First-principles data

Q: What does DFT (r2SCAN) give for CdSiP2 (I-42d) (-1% biaxial strain in the (001) plane)?
A: The a is 5.636 Å, the unit cell dimension c is 10.60 Å, the mass per unit volume is 3.994 g/cc, the average distance from each atom to its closest neighbor is 2.326 Å, the shortest Cd–X distance (X in the first shell) is 2.555 Å and the d_max from Cd to its first coordination shell is 2.555 Å.
As measured, unstrained CdSiP2 (chalcopyrite, I-42d) has a = 5.678, c = 10.431 Å (298 K) and a density of 4 g/cm³.

Q: What does DFT (r2SCAN) give for chalcopyrite AgGaS2 (I-42d) (-3% biaxial strain in the (001) plane)?
A: The a is 5.583 Å, the unit cell dimension c is 10.85 Å, the mass per unit volume is 4.747 g/cc, the average distance from each atom to its closest neighbor is 2.341 Å, the shortest S–X distance (X in the first shell) is 2.281 Å and the d_max from S to its first coordination shell is 2.521 Å.
Experimentally, unstrained AgGaS2 (chalcopyrite, I-42d) has a = 5.755, c = 10.28 Å (298 K) and a density of 4.72 g/cm³ (X-ray).

Q: What does DFT (r2SCAN) give for Mg3ZnS3Se (R3m, No. 160) (ε_biax = +1% in the (11-20) plane)?
A: The a is 4.021 Å, the unit cell dimension c is 39.77 Å, the mass per unit volume is 2.830 g/cc, the average distance from each atom to its closest neighbor is 2.431 Å, the shortest Se–X distance (X in the first shell) is 2.522 Å and the d_max from Se to its first coordination shell is 2.585 Å.

Task: estimate the DFT (PBEsol) result for As2Te5 (Fdd2, No. 43).
Answer: a 11.63 Å, lattice constant b 25.54 Å, unit cell dimension c 6.993 Å, mass per unit volume 5.036 g/cc and average distance from each atom to its closest neighbor 2.650 Å

Task: estimate the r2SCAN+D3(BJ) result for HfSn3S3Se5 (P3m1) (+0.5% uniaxial strain along [11-20]).
Answer: a 3.751 Å, unit cell dimension c 24.45 Å, mass per unit volume 5.699 g/cc, average distance from each atom to its closest neighbor 2.633 Å, shortest Sn–X distance (X in the first shell) 2.596 Å and d_max from Sn to its first coordination shell 2.694 Å

Task: estimate the DFT (r2SCAN) result for VCrIr3Co3 (P-6m2) (remark: doubtful).
Answer: a 5.318 Å, unit cell dimension c 4.152 Å, mass per unit volume 13.99 g/cc and average distance from each atom to its closest neighbor 2.576 Å

Q: What does DFT (r2SCAN) give for Cu2AgPS4 (Pmn2_1, No. 31) (ε_biax = -1.6% in the (001) plane)?
A: The a is 7.511 Å, the lattice constant b is 6.168 Å, the unit cell dimension c is 6.251 Å, the mass per unit volume is 4.521 g/cc, the average distance from each atom to its closest neighbor is 2.173 Å and the shortest P–X distance (X in the first shell) is 2.069 Å.
Measurements on Cu2AgPS4 (Pmn21) find a = 7.632, b = 6.292, c = 6.176 Å (single crystal, 293 K, single-crystal X-ray diffraction, on the paper's own axes).

Q: What does DFT (r2SCAN) give for Ga2Al3P5 (R3m) (at 2 GPa)?
A: The a is 3.839 Å, the unit cell dimension c is 47.02 Å, the mass per unit volume is 3.115 g/cc, the average distance from each atom to its closest neighbor is 2.349 Å, the shortest Ga–X distance (X in the first shell) is 2.342 Å and the d_max from Ga to its first coordination shell is 2.351 Å.